HgAlTeI (space group P3m1)
functional: SevenNet-0 (machine-learned potential)
remark: doubtful: it relaxed to a cell whose proportions differ from the given one's by over 8%
formation energy: -0.45 eV atom⁻¹

GaCu3 (space group No. 221)
functional: hybrid DFT (HSE06)
computed energy gap: 0.00 eV

ZnInAlS4 (space group I-4)
functional: DFT (PBEsol)
m_e*: 0.23 m0

PdNi2InSb (space group P3m1)
functional: MACE-MPA-0 (machine-learned potential)
remark: without LO-TO splitting
highest optical phonon frequency at Γ: 239 1/cm

Ca3Pd2Au (space group P4/mmm)
functional: DFT-LDA
density of electronic states g(E) within roughly 0.2 eV on either side of the Fermi level: 0.406 states/eV per atom

Mo3Al5 (space group No. 65), at the lattice parameters of Ta3Al5
functional: hybrid DFT (HSE06)
density of electronic states g(E) within roughly 0.2 eV on either side of the Fermi level: 0.593 states/eV per atom

HfGaAl (space group No. 51)
functional: PET-MAD-S 1.6 (machine-learned potential)
remark: without LO-TO splitting
highest optical phonon frequency at Γ: 408 1/cm

La2O3 (space group No. 148)
functional: HSE06+BSE
real part of the complex refractive index at 589 nm with excitonic effects: 2.104
lab value: La2O3 (P-3m1): refractive index 2

Ag2SiSe3 (space group No. 15)
functional: hybrid DFT (HSE06)
computed E_g (direct): 1.111 eV

Cd2HgZnS4 (space group No. 160), uniaxial strain ∥ [1-100]: +1%
functional: DSH+SOC
computed energy gap: 1.93 eV

PtPO2F6 (space group No. 65)
functional: rVV10
remark: without LO-TO splitting
highest optical phonon frequency at Γ: 1436 1/cm

L12 Pt3Ag (space group Pm-3m), +1% uniaxial strain along [110]
functional: optB88-vdW
average electron speed at the Fermi level: 3.992 10⁵ m/s
strain energy E_s: 0.808 meV/atom
uniaxial stress (tension positive): 1.478 GPa

rock-salt SnAs (space group Fm-3m)
functional: PET-OMAD-S (machine-learned potential)
compression modulus: 69 GPa

ordered Sc0.75In0.25N (space group No. 59)
functional: hybrid DFT (HSE06)
computed E_g (direct): 1.679 eV

Fe2CoPb (space group No. 216)
functional: PET-OMat-S (machine-learned potential)
Voigt–Reuss–Hill shear modulus: 44.97 GPa
Young's modulus (Voigt–Reuss–Hill average): 119.4 GPa
elastic tensor component C11: 146.2 GPa
elastic tensor component C12: 100.3 GPa
elastic tensor component C44: 70.43 GPa
Hill-averaged Poisson ratio: 0.328

Sc2TiGa (space group No. 123), at the lattice parameters of Sc2HfGa
functional: DFT (PBEsol)
density of electronic states g(E) within roughly 0.2 eV on either side of the Fermi level: 1.030 states/eV per atom
average electron speed at the Fermi level: 2.662 10⁵ m/s
polarization-averaged intraband plasma energy: 3.493 eV
Drude plasma frequency for light polarized in the basal plane: 3.847 eV
ω_p ∥ c: 2.645 eV
bulk resistivity × MFP, directional mean: 12.54 10⁻¹⁶ Ω m²

LiZrPtTl (space group No. 216)
functional: DFT (PBEsol)
volume: 17.2 A^3/atom

ordered Mg0.5Zn0.5Lu (space group No. 225)
functional: DFT (PBEsol)
lowest zone-center optical phonon frequency (negative if imaginary): 102.9 1/cm
electron-phonon coupling constant λ: 0.393
electronic mean free path at room temperature: 3.637 nm

AgAlSe2 (space group No. 115)
functional: DFT-LDA
computed E_g (direct): 0.561 eV
lab value: AgAlSe2 (I-42d): band gap 2.55 eV

Y2AuO2 (space group No. 139)
functional: DFT (PBEsol)
lowest zone-center optical phonon frequency (negative if imaginary): 53.95 1/cm

TaNbAu3 (space group No. 63)
functional: DFT (r2SCAN)
unit-cell edge length a: 4.112 Å
length of lattice vector b: 20.61 Å
unit cell dimension c: 4.109 Å
density: 16.50 g/cm^3
average nearest-neighbor distance ⟨d_NN⟩: 2.874 Å

Ti2Ru3Bi2 (space group No. 160)
functional: hybrid DFT (HSE06)
formation energy: -0.45 eV atom⁻¹

LaAu2ZnSi (space group I-4m2)
functional: PBEsol+D3
formation energy: -0.63 eV atom⁻¹

K2ZnO2 (space group No. 139)
functional: SevenNet-0 (machine-learned potential)
elastic tensor component C44: 8.62 GPa
Hill-averaged Poisson ratio: 0.306
longitudinal sound speed in the polycrystalline material: 4.000 km/s
transverse wave speed c_T in a polycrystalline solid: 2.116 km/s
Debye characteristic temperature from elastic data: 254.2 K

La3ScS (space group No. 221)
functional: SCAN
formation energy: -0.76 eV atom⁻¹

B5P3Sb2 (space group No. 160), (0001) biaxial strain, ε = +1%
functional: SevenNet-0+D3(BJ) (machine-learned potential)
lowest zone-center optical phonon frequency (negative if imaginary): 62.92 1/cm

AgZnSH (space group No. 166), at the lattice parameters of NaZnSH
functional: hybrid DFT (HSE06)
computed energy gap: 2.86 eV

CaPtPb2O6 (space group No. 65)
functional: DFT-LDA
formation energy: -1.61 eV atom⁻¹

ScTaIr2 (space group Pm)
functional: SevenNet-l3i5 (machine-learned potential)
formation energy: -0.80 eV atom⁻¹

TaSe2H (space group No. 160), at the lattice parameters of TaS2H
functional: HSE06+D3(BJ)
computed E_g (direct): 2.522 eV

InS (space group No. 58), (100) biaxial strain, ε = +0.5%
functional: DFT (r2SCAN)
computed energy gap: 1.72 eV
lab value: unstrained InS (orthorhombic, Pnnm): band gap 1.9 eV

PtCdAgZn (space group No. 99), at the lattice parameters of PtAuAgZn
functional: HSE03+SOC
computed energy gap: 0.00 eV